* BaAs2O6 in P4132: DFT-r2SCAN volume 13 Å³/atom
* CaLiP in P63/mmc: DFT-r2SCAN volume 19 Å³/atom
* ZrGe2N4 in Pnma: DFT-r2SCAN volume 13 Å³/atom
* W2AlFeO6F6 in R3: r2SCAN+U+rVV10 volume 12 Å³/atom
* TiY3O6 in P21/c: r2SCAN+U volume 13 Å³/atom
* Y2GeTe4 in P2/c: r2SCAN+rVV10 volume 33 Å³/atom
* Ti3HfO5 in Cc: r2SCAN+U volume 11 Å³/atom
* Cr2PbBaO5 in P2: r2SCAN+U volume 15 Å³/atom
* IrMn2H6 in R-3m: DFT-r2SCAN volume 8 Å³/atom
* Cu2PtPd in Fm-3m: DFT-r2SCAN volume 13 Å³/atom
* ZrBa3O5 in P4/ncc: DFT-r2SCAN volume 20 Å³/atom
* NbZrTh2Sb2 in P-4m2: DFT-r2SCAN volume 26 Å³/atom
* La3Au5Si2 in P21/c: DFT-r2SCAN volume 23 Å³/atom
* Mn3TiTe4 in P-43m: DFT-r2SCAN volume 32 Å³/atom
* HfN in P63/mmc: DFT-r2SCAN volume 12 Å³/atom; vs experimental value: HfN (Fm-3m): volume = 11.53 Å³/atom (diffraction)
* Sn2MgP2 in R-3m: r2SCAN+rVV10 volume 22 Å³/atom
* AlHTe in C2: r2SCAN+rVV10 volume 21 Å³/atom
* PdV3Sb3 in C2: r2SCAN+rVV10 volume 19 Å³/atom
* Os8Ta36C35 in P-3, no spin: DFT-r2SCAN volume 12 Å³/atom
* BeSrRb2H6 in P21/m: DFT-r2SCAN volume 17 Å³/atom
* HfY2CaSe6 in P21/c: DFT-r2SCAN volume 29 Å³/atom
* InFeNiO4 in R3m: r2SCAN+U volume 11 Å³/atom
* Hf2Sc6H15 in Imm2: DFT-r2SCAN volume 9 Å³/atom
* Pd6Ni2Sb in C2/m: DFT-r2SCAN volume 15 Å³/atom